Compound	Space group	Case	measured	Functional	Cell volume per atom [Å^3/atom]
cubic Ag3VTe4	#215	-	-	HSE06	34.3
FeCuC5N6O	I4mm	-1.2% biaxial strain in the (001) plane	-	SevenNet-l3i5+D3(BJ) (machine-learned potential)	19.5
orthorhombic ordered Ga0.75Al0.25Sb0.5P0.5	#35	-	-	GGA-PBEsol	24.2
rhombohedral In3BP4	#160	-	-	PET-MAD-S 1.6 (machine-learned potential)	22.2
PdCu3N	Pm-3m	-	-	GGA-PBEsol	11.1
orthorhombic W6B3C	#38	-	-	r2SCAN+SOC	11.4
L21 NbRu2Al	-	-1.6% [001] uniaxial strain	unstrained NbRu2Al (Fm-3m): volume 14.43 Å³/atom (diffraction)	LDA	14.1
orthorhombic Zr3NiO	#63	ε_biax = -1% in the (001) plane	-	MACE-MPA-0 (machine-learned potential)	16.4
Pb3CdTe4	Pmmm	+1% biaxial strain in the (001) plane	-	GGA-PBEsol	32.3
trigonal GaB2As3	#156	-	-	PET-OMAD-S (machine-learned potential)	16.4
monoclinic Rb2AuCuS2	#12	-	-	SOGGA11	39.9
NbMoVCrC2	P4mm	-	-	vdW-DF3-opt1	11.4